Calculated properties

When Ba2O6TaTi in Fm-3m is calculated with r²SCAN (remark: the magnetic order is undecided), the largest atomic moment is 0.40 μB, the magnetisation is 0.07 T, the size of the spin polarisation at Fermi level is 26 % and the lead of parallel spins over the best other order is 1 meV per magnetic atom. We ran r2SCANh on Ag3PS4 (silver thiophosphate) in R3 and found that its volume is 21.5 Å³/atom. Experiment gives Ag3PS4 (Pmn21) a volume of 21.32 Å³/atom (diffraction).